Formula & Symmetry & Case & Method & Remark & Result & observed \\
\hline
AgScTe$_{2}$ & R3m & Vac$_{Te}$[0] (4-fold site), supercell size: 28 atoms & GW (G0W0@HSE06) & - & calculated widest gap near the Fermi level 1.595 eV; calculated gap between filled and empty levels 1.595 eV & - \\
Cd$_{4}$Mg$_{2}$Se$_{3}$Te$_{3}$ & Cm & - & DD-r²SCANH & - & calculated widest gap near the Fermi level 1.863 eV; calculated gap between filled and empty levels 1.863 eV & - \\
CsAuZnSe2 & Cmme & Al substituting for Zn, 12.5% Al & DFT-HSE06 & - & calculated widest gap near the Fermi level 2.651 eV; calculated gap between filled and empty levels 0.000 eV & - \\
NaPSe$_{3}$ & P$\bar{1}$ & Vac$_{Se}$[0] (site 1 of 3), supercell size: 30 atoms & DFT-PBEsol & - & calculated widest gap near the Fermi level 1.120 eV; calculated gap between filled and empty levels 1.120 eV & - \\
4H-SiC & - & - & DD-RSH-CAM & - & calculated widest gap near the Fermi level 3.494 eV; calculated gap between filled and empty levels 3.494 eV & band gap = 3.26 eV (4H, below 5 K) \\
SnHf$_{2}$Se$_{6}$ & - & Pb$_{Sn}$ in a sheet, 1 of 4 replaced & DFT-r2SCAN & - & calculated widest gap near the Fermi level 0.734 eV; calculated gap between filled and empty levels 0.158 eV & - \\
CsRbHCl & R3m & neutral Cs interstitial, 28-atom cell & DFT-HSE06 & - & calculated widest gap near the Fermi level 3.159 eV; calculated gap between filled and empty levels 0.615 eV; net spin moment of the cell 1 μB; largest spin moment on one atom 0.028 μB & - \\
6H-ZnS & P63mc & - & DD-RSH-CAM & - & calculated widest gap near the Fermi level 4.084 eV; calculated gap between filled and empty levels 4.084 eV & band gap = 3.84 eV (6H) \\
IrAsTe & P2$_{1}$3 & - & HISS & - & calculated widest gap near the Fermi level 1.764 eV; calculated gap between filled and empty levels 1.764 eV & - \\
Sb$_{3}$AsS$_{6}$ & - & Vac$_{S}$[0] (site 5 of 6) in a sheet, supercell size: 40 atoms & DFT-r2SCAN & - & calculated widest gap near the Fermi level 0.961 eV; calculated gap between filled and empty levels 0.961 eV & - \\
Sc$_{2}$S$_{3}$ & P$\bar{1}$ & - & HISS & - & calculated widest gap near the Fermi level 2.751 eV; calculated gap between filled and empty levels 2.751 eV & Sc2S3 (Fddd): band gap = 2.8 eV \\
LiFeSiO4 & Pc & Na substituting for Li, 1 in 4 & DFT-r2SCAN & - & calculated widest gap near the Fermi level 2.342 eV; calculated gap between filled and empty levels 2.342 eV & - \\
LiKSO$_{4}$ & P6$_{3}$ & - & HSE03 & - & calculated widest gap near the Fermi level 6.924 eV; calculated gap between filled and empty levels 6.924 eV & - \\
cubic MnTlCl$_{3}$ & - & I$_{Cl}$, 1 of 18 replaced & DFT-HSE06 & - & calculated widest gap near the Fermi level 4.243 eV; calculated gap between filled and empty levels 4.243 eV; net spin moment of the cell 0.000 μB; largest spin moment on one atom 4.578 μB & - \\
InSrClBr$_{2}$ & P2$_{1}$/m & In$_{Br}$[0] (4-fold site), supercell size: 30 atoms & DFT-r2SCAN & doubtful: the cell, or its vacuum, may be too small for this result & calculated widest gap near the Fermi level 0.860 eV; calculated gap between filled and empty levels 0.412 eV & - \\
Hf$_{3}$N$_{4}$ & C2/m & Lu$_{Hf}$ (site 2 of 2), 1 of 12 replaced & TPSSh & - & calculated widest gap near the Fermi level 1.357 eV; calculated gap between filled and empty levels 0.000 eV & undoped Hf3N4 (I-43d): band gap = 1.8 eV (at an unstated temperature, by x-ray absorption and emission) \\
AuRbF$_{6}$ & R$\bar{3}$ & Vac$_{F}$[0], supercell size: 24 atoms & DFT-HSE06 & - & calculated widest gap near the Fermi level 3.093 eV; calculated gap between filled and empty levels 3.093 eV; net spin moment of the cell 1 μB; largest spin moment on one atom 0.463 μB & - \\
Mg$_{3}$Se$_{2}$Te & Cc & Sb$_{Se}$ (site 1 of 2), 1 of 16 replaced & SOGGA11-X & doubtful & calculated widest gap near the Fermi level 2.596 eV & - \\
GaCl & C2/m & neutral Cl vacancy, 32-atom cell & HSE06+D3(BJ) & - & calculated widest gap near the Fermi level 0.513 eV; calculated gap between filled and empty levels 0.000 eV & - \\
TiS3 & P21/m & Pb substituting for S (site 3 of 3), 1 in 24 & DD-r²SCANH & - & calculated widest gap near the Fermi level 0.469 eV; calculated gap between filled and empty levels 0.469 eV; net spin moment of the cell 2 μB; largest spin moment on one atom 0.495 μB & undoped TiS3 (P21/m): band gap = 1.3 eV \\
LuLiS$_{2}$ & R$\bar{3}$m & Vac$_{Li}$[0], supercell size: 28 atoms & DFT-HSE06 & - & calculated widest gap near the Fermi level 3.016 eV; calculated gap between filled and empty levels 0.000 eV & - \\
Pb$_{6}$S$_{2}$SeTe$_{3}$ & C2/m & Vac$_{Pb}$[0] (site 2 of 2), supercell size: 36 atoms & DFT-PBEsol & - & calculated widest gap near the Fermi level 0.625 eV; calculated gap between filled and empty levels 0.000 eV & - \\
cubic double perovskite TaAlSr$_{2}$O$_{6}$ & - & In$_{Sr}$, 1 of 8 replaced & DFT-HSE06 & - & calculated widest gap near the Fermi level 2.266 eV; calculated gap between filled and empty levels 1.165 eV; net spin moment of the cell 1 μB; largest spin moment on one atom 0.491 μB & - \\
Pt$_{3}$HfSe$_{8}$ & - & two-dimensional crystal & DFT-HSE06 & - & calculated widest gap near the Fermi level 1.280 eV; calculated gap between filled and empty levels 1.280 eV & - \\